| Formula | Space group | Case | measured | Functional | Remark | Result |
|---|---|---|---|---|---|---|
| cubic lead diselenide | Pa-3 | ε_biax = +1.2% in the (111) plane | - | DFT (PBEsol) | without LO-TO splitting | highest optical phonon frequency at Γ 264 cm-1 |
| cubic TiCoRuCu | F-43m | - | - | PBEsol+DMFT | - | theoretical band gap 0.00 eV |
| trigonal Nb2SnS3Se3 | P3m1 | - | - | r2SCAN+D3(BJ) | - | calculated density 5.385 g/cm3; avg. NN distance rNN 2.559 Å; cell parameter a 3.534 Å; c lattice constant 18.18 Å; Nb-site bond length averaged over the 6 nearest neighbours 2.581 Å |
| rhombohedral ordered SnSe0.25Te0.75 | R-3m | - | - | LC-ωPBE | - | theoretical lowest direct band-gap energy E_dir 3.352 eV |
| Cd2ZnTe3 | P3m1 | +0.5% biaxial strain in the (0001) plane | - | Stillinger-Weber (force field) | - | elastic strain energy 0.432 meV per atom; mean in-plane stress (negative in compression) 0.441 GPa |
| tetragonal indium metal | I4/mmm | -1% strain applied along the [001] axis | - | PBEsol+D3(BJ) | - | basal-plane ρλ 6.598 10⁻¹⁶ Ω m²; ρ0λ along c 6.230 10⁻¹⁶ Ω m² |
| orthorhombic Ba4Li3AgAs4 | Imm2 | at the lattice parameters of Ba4Li3AgP4 | - | r2SCAN meta-GGA | - | lowest Γ-point phonon frequency excluding acoustic modes (imaginary reported as negative) 70.20 cm-1 |
| monoclinic Cd2PdPtH8 | C2/m | at the lattice parameters of Ca2PdPtH8 | - | r2SCAN meta-GGA | - | theoretical band gap 1.55 eV |
| tetragonal Pd5Pt | P4/mmm | at the lattice parameters of Pd5Ni | - | DFT-LDA | - | DOS within ~0.2 eV of EF 1.958 states/eV per atom |
| monoclinic Rb2CsKAg4Se4 | C2/m | - | - | HSE06 hybrid DFT | - | theoretical lowest direct band-gap energy E_dir 1.048 eV |
| rhombohedral ordered In0.5Ga0.5P | R-3m | - | - | HSE06 hybrid DFT | - | average volume per atom 23.2 Å³/atom |
| monoclinic MgZn2AsClI2 | Pm | - | - | DFT (PBEsol) | - | incompressibility 24 GPa |
| tetragonal KLi2SeCl | I4mm | - | - | DFT (PBEsol) | - | lowest Γ-point phonon frequency excluding acoustic modes (imaginary reported as negative) 76.57 cm-1; average electronic part of the relative permittivity 3.328; direction-averaged n(0) 1.824; birefringence Δn (ne − no) -0.067 |
| Sn4S2SeTe | C2/m | - | - | HSE06 hybrid DFT | doubtful: it includes the strain energy of another functional's geometry | formation energy per atom -0.32 eV/atom |
| tetragonal BaPtGa | P4/nmm | - | - | DFT (PBEsol) | - | calculated density 8.348 g/cm3; avg. NN distance rNN 2.808 Å; cell parameter a 4.582 Å; c lattice constant 7.620 Å; Pt-site bond length averaged over the 4 nearest neighbours 2.570 Å |
| monoclinic In2Al2PSbAs2 | Pm | - | - | mBEEF | - | formation energy per atom -0.40 eV/atom |
| rhombohedral Ga5PBi2Sb2 | R3m | - | - | DFT (PBEsol) | - | average volume per atom 28.0 Å³/atom |
| trigonal SrTbZn2Ga2 | P-3m1 | - | - | HSE06 hybrid DFT | - | net spin moment 1.02 μB per atom |
| Ir2CuZn | C2/m | - | - | DFT (PBEsol) | without LO-TO splitting | highest optical phonon frequency at Γ 254 cm-1 |
| chalcopyrite CuInS2 | I-42d | - | volume 21.20 Å³/atom (diffraction) | DFT-LDA | - | average volume per atom 20.1 Å³/atom |
| tetragonal W3Ta | P4/mmm | - | - | PET-OMAD-S (machine-learned potential) | - | C44 102.2 GPa; νH 0.333; longitudinal wave velocity of the polycrystalline aggregate 4.597 km/s; transverse wave speed cT in a polycrystalline solid 2.300 km/s; elastic-constant Debye temperature TD 304.1 K |
| cubic La2AuCu | Fm-3m | - | - | DFT (PBEsol) | without LO-TO splitting | highest optical phonon frequency at Γ 99 cm-1 |
| monoclinic gallium monotelluride | Cm | - | - | PET-OMAD-S+D3(BJ) (machine-learned potential) | - | highest Γ-point phonon frequency of the simulation cell 287.9 cm-1 |
| SrSiN2 | I-42d | - | - | HSE06 hybrid DFT | without LO-TO splitting | highest optical phonon frequency at Γ 955 cm-1 |